crystal; space group; case; method; remark; result; measured
Pb3Sb; Pmmm; -; DFT (r2SCAN); -; electronic DOS in a window of about ±0.2 eV centered on the Fermi energy 0.547 states/eV per atom; -
Co7Fe8Ni; P4/mmm, No. 123; +2% biaxial strain in the (001) plane, other dimensions held; DFT-PBE; -; magnetic moment 2.21 μ_B/atom; -
HAlO2; Pmn21; -; DFT (r2SCAN); -; theoretical Eg 6.86 eV; -
tetragonal AgGaS2; -; -; DFT-PBE; without LO-TO splitting; maximum zone-center phonon frequency (no LO-TO splitting) 344 1/cm; highest zone-centre phonon 368.3 cm⁻¹ (E(TO) mode)
C3Nb2Ta; Immm, No. 71; -; DFT-PBEsol; -; electronic DOS in a window of about ±0.2 eV centered on the Fermi energy 0.327 states/eV per atom; -
Hf2MgO6Zn; R3, No. 146; -; GW (G0W0 from PBEsol); -; theoretical Eg 6.38 eV; -
ZrW2; Fd-3m; +2.25% biaxial strain in the (001) plane, other dimensions held; DFT (r2SCAN); -; theoretical Eg 0.00 eV; unstrained ZrW2 (Fd-3m): band gap 0 eV (a metal, no gap)
GeSi5W3; Fmm2, No. 42; -2% uniaxial strain along [001]; MACE-MPA-0 (machine-learned potential); -; "total energy per atom referenced to zero strain 9.729 meV atom⁻¹; uniaxial stress (tension positive) -11.40 GPa"; -
NbO3Sn; Pm-3m, No. 221; -; MACE-MPA-0 (machine-learned potential); -; bulk modulus B0 191 GPa; -
WMoTe4; P-6m2; +3% biaxial strain in the (0001) plane, other dimensions held; rev-vdW-DF2; -; electron effective mass 0.74 m0; -
NTi; -; +2% uniaxial strain along [001], other dimensions held; PW91; without LO-TO splitting; maximum zone-center phonon frequency (no LO-TO splitting) 501 1/cm; -
Fe2Ni3; P-3m1; -; EAM (force field); -; atomic volume 10.9 Å^3/atom; -
HgMg2SeTe2; P3m1, No. 156; +2.4% biaxial strain in the (0001) plane, other dimensions held; HSE06@PBE; -; theoretical Eg (direct) 1.083 eV; -
NiCoN2Cl2; Amm2; on the lattice of NiZnN2Cl2; DFT (r2SCAN); -; magnetic moment 0.38 μ_B/atom; -
rock-salt CrN; Fm-3m, No. 225; -; DFT-PBEsol; not the ground state; "electronic DOS in a window of about ±0.2 eV centered on the Fermi energy 1.152 states/eV per atom; Fermi velocity averaged over the Fermi surface 2.517 10⁵ m/s; spin polarization near the Fermi level 55.10 %; Voigt–Reuss–Hill shear modulus 98.62 GPa; polycrystalline Young's modulus (Hill) 254.4 GPa; elastic stiffness constant C11 433.2 GPa"; "Young's modulus 400 GPa (298 K); CrN (Fm-3m): C11 540 GPa (film, X-ray diffraction strain analysis of a polycrystalline coating)"
Cl3Cr; -; free-standing 2D crystal, +1.5% biaxial strain in its plane; SevenNet-l3i5 (machine-learned potential); without LO-TO splitting; maximum zone-center phonon frequency (no LO-TO splitting) 374 1/cm; -
GaInS2; -; free-standing 2D crystal; DFT-PBE; -; "average distance from each atom to its closest neighbor 2.463 Å; height difference Δz between the highest and lowest atoms 4.946 Å; a-axis length 3.769 Å; average nearest-neighbor distance at the 3-coordinate S site 2.463 Å"; -
AgCu3O2; Cmce, No. 64; -2% uniaxial strain along [100]; WC; -; theoretical Eg (direct) 0.446 eV; -
CdO8W2Zn; P2, No. 3; +1.6% uniaxial strain along [100]; DFT-PBE; -; theoretical Eg 2.96 eV; -
Sc2YAlO6; P-6m2; -; DFT (r2SCAN); -; ΔHf -3.49 eV atom⁻¹; -
CoNiCu; P3m1; -3% uniaxial strain along [1-100]; DFT-PBE; -; mean ε_trans 0.995 %; -
LaPt2GeSi; Pmm2; +1.5% biaxial strain in the (100) plane; DFT-PBE; -; "electronic DOS in a window of about ±0.2 eV centered on the Fermi energy 0.548 states/eV per atom; total energy per atom referenced to zero strain 5.910 meV atom⁻¹; half-trace of the in-plane stress tensor (compression negative) 2.993 GPa"; -
PdZn3; P-6m2, No. 187; on the lattice of PdAg3; DFT-PBEsol; doubtful; "electronic DOS in a window of about ±0.2 eV centered on the Fermi energy 0.408 states/eV per atom; Fermi velocity averaged over the Fermi surface 6.740 10⁵ m/s"; -
CoGe3Ni3Si; Pm, No. 6; +2.25% shear strain between [100] and [010]; DFT-PBEsol; -; "electronic DOS in a window of about ±0.2 eV centered on the Fermi energy 0.302 states/eV per atom; total energy per atom referenced to zero strain 2.623 meV atom⁻¹; tangential stress 2.953 GPa"; -